DFT results

GFN1-xTB (tight binding) run on orthorhombic GeSi3 in Pmn2_1 (remark: without LO-TO splitting) finished: highest optical phonon frequency at Γ = 440 cm^-1 [measured: Si0.75Ge0.25 (diamond-type random alloy, Fd-3m): highest zone-centre phonon = 502 cm⁻¹ (film, 300 K, Raman scattering)]
DFT-PBEsol run on L12 PtCu3 finished: DOS within ~0.2 eV of E_F = 0.436 states/eV per atom, Fermi velocity averaged over the Fermi surface = 5.996 10⁵ m/s, G_VRH = 64.70 GPa, isotropic Young's modulus in the Voigt–Reuss–Hill (VRH) scheme = 175.1 GPa, elastic modulus C11 = 245.2 GPa, elastic modulus C12 = 175.2 GPa